{"compound": "WMn3Zn4", "space_group": "No. 123", "method": "PET-OMat-S (machine-learned potential)", "average volume per atom [Å^3/atom]": 14.1}
{"compound": "ordered Ga0.5Al0.5Sb", "space_group": "No. 160", "method": "PET-OMat-S (machine-learned potential)", "average volume per atom [Å^3/atom]": 30.1}
{"compound": "GaGeSbTe4", "space_group": "No. 119", "method": "SevenNet-0 (machine-learned potential)", "average volume per atom [Å^3/atom]": 30.6}
{"compound": "Si3P4", "space_group": "P63/m", "method": "PBE", "average volume per atom [Å^3/atom]": 21.8}
{"compound": "simple cubic Bi", "method": "SCAN", "average volume per atom [Å^3/atom]": 33.8, "observed": "Bi (R-3m): volume 35.38 Å³/atom (diffraction)"}
{"compound": "MnCu5", "space_group": "P2/m", "method": "MACE-MPA-0 (machine-learned potential)", "average volume per atom [Å^3/atom]": 12.4}
{"compound": "rutile IrO2", "system": "uniaxial strain ∥ [110]: -1%", "method": "r²SCAN+SOC", "average volume per atom [Å^3/atom]": 10.6, "observed": "unstrained IrO2 (P42/mnm): volume 10.68 Å³/atom (diffraction)"}
{"compound": "TiSe2", "space_group": "Fm-3m", "system": "at 2 GPa", "method": "SevenNet-0 (machine-learned potential)", "average volume per atom [Å^3/atom]": 20.8, "observed": "TiSe2 (P-3m1) at ambient pressure: volume 21.80 Å³/atom (diffraction)"}
{"compound": "ordered In0.75Ga0.25Te0.5Se0.5", "space_group": "No. 5", "system": "uniaxial strain ∥ [001]: -2.4%", "method": "LAK", "average volume per atom [Å^3/atom]": 34.6}
{"compound": "SnMoSe4", "space_group": "No. 164", "system": "at 3 GPa", "method": "PBE+D3(BJ)", "average volume per atom [Å^3/atom]": 20.9}
{"compound": "Hf2TiC2O", "space_group": "No. 139", "method": "SevenNet-0 (machine-learned potential)", "average volume per atom [Å^3/atom]": 11.6}
{"compound": "NaAgB2Te4", "space_group": "No. 97", "method": "PET-OMat-S (machine-learned potential)", "average volume per atom [Å^3/atom]": 24.0}
{"compound": "NiAs-type PdSb", "system": "at 2 GPa", "method": "PBEsol", "average volume per atom [Å^3/atom]": 19.8, "observed": "PdSb (P63/mmc) at ambient pressure: volume 20.10 Å³/atom (diffraction)"}
{"compound": "MnFe", "space_group": "No. 123", "system": "uniaxial strain ∥ [001]: +2.4%", "method": "PBEsol", "remark": "doubtful", "average volume per atom [Å^3/atom]": 10.2}
{"compound": "Hf2TiGeO8", "space_group": "No. 8", "method": "SevenNet-0 (machine-learned potential)", "average volume per atom [Å^3/atom]": 13.3}
{"compound": "NaKNiF4", "space_group": "No. 107", "method": "PBEsol", "average volume per atom [Å^3/atom]": 13.8}
{"compound": "cubic perovskite BaRuO3", "space_group": "No. 221", "method": "PBEsol", "average volume per atom [Å^3/atom]": 12.7, "observed": "BaRuO3 (R-3m): volume 13.78 Å³/atom (diffraction)"}
{"compound": "CuAu-ordered Ga0.5In0.5P", "space_group": "No. 115", "method": "LDA", "average volume per atom [Å^3/atom]": 22.2}
{"compound": "Sc6CdB2Sb", "space_group": "No. 123", "method": "PET-OMAD-S (machine-learned potential)", "average volume per atom [Å^3/atom]": 19.6}
{"compound": "ordered Ge0.5Si2.5N4", "space_group": "No. 6", "system": "uniaxial strain ∥ [010]: -3%", "method": "PBE", "average volume per atom [Å^3/atom]": 10.7}
{"compound": "cubic BaFeO3", "space_group": "Pm-3m", "system": "+1% biaxial strain in the (001) plane", "method": "PBEsol", "average volume per atom [Å^3/atom]": 11.9, "observed": "unstrained BaFeO3 (R3m): volume 13.08 Å³/atom (293 K, diffraction)"}
{"compound": "defect chalcopyrite CdGa2Se4", "space_group": "I-4", "system": "-2% biaxial strain in the (001) plane", "method": "PBEsol", "average volume per atom [Å^3/atom]": 24.8, "observed": "unstrained CdGa2Se4 (I-4): volume 25.28 Å³/atom (diffraction)"}
{"compound": "hcp Ru", "space_group": "No. 194", "system": "ε_biax = +1.5% in the (10-10) plane", "method": "r²SCAN", "average volume per atom [Å^3/atom]": 13.8, "observed": "unstrained Ru (P63/mmc): volume 13.55 Å³/atom (diffraction)"}
{"compound": "HgGaAl4Se8", "space_group": "F-43m", "method": "PBE", "average volume per atom [Å^3/atom]": 23.7}
{"compound": "TiNbRu2", "space_group": "No. 123", "system": "uniaxial strain ∥ [110]: -1.5%", "method": "PBEsol", "average volume per atom [Å^3/atom]": 14.7}
{"compound": "Ga2SeS", "space_group": "P-6m2", "system": "-1.2% biaxial strain in the (0001) plane", "method": "LDA", "average volume per atom [Å^3/atom]": 21.8}
{"compound": "Cu2Al2SbPCl2", "space_group": "No. 5", "system": "ε_biax = +0.8% in the (100) plane", "method": "PET-OMat-S (machine-learned potential)", "average volume per atom [Å^3/atom]": 26.0}
{"compound": "TiMoTe4", "space_group": "P2/m", "method": "rev-vdW-DF2", "average volume per atom [Å^3/atom]": 25.5}
{"compound": "Nb2MoRu9", "space_group": "P4/mmm", "method": "PBE", "average volume per atom [Å^3/atom]": 14.6}
{"compound": "ordered Sc0.5In0.5N", "space_group": "No. 123", "system": "uniaxial strain ∥ [110]: +3.6%", "method": "PET-OMat-S (machine-learned potential)", "average volume per atom [Å^3/atom]": 12.5}
{"compound": "RbAgIn2Br8", "space_group": "No. 2", "system": "at 1 GPa", "method": "SevenNet-0 (machine-learned potential)", "average volume per atom [Å^3/atom]": 31.7}
{"compound": "HfTi6N7", "space_group": "No. 12", "system": "uniaxial strain ∥ [001]: -0.8%", "method": "PBE", "average volume per atom [Å^3/atom]": 9.9}